{"formula": "triclinic ordered LiSr2Mg0.5Zn1.5GaN4", "sg": "P1, No. 1", "xc": "DFT (r2SCAN)", "V/N [Å^3/atom]": 13.4}
{"formula": "trigonal NaIn7Sb7", "sg": "P3m1, No. 156", "xc": "r²SCAN+rVV10", "V/N [Å^3/atom]": 33.5}
{"formula": "rhombohedral MgB2O4", "sg": "R-3, No. 148", "xc": "DFT (r2SCAN)", "V/N [Å^3/atom]": 8.3}
{"formula": "Magnéli phase V8O15", "xc": "DFT (r2SCAN)", "V/N [Å^3/atom]": 9.9, "measured": "volume 9.90 Å³/atom (diffraction)"}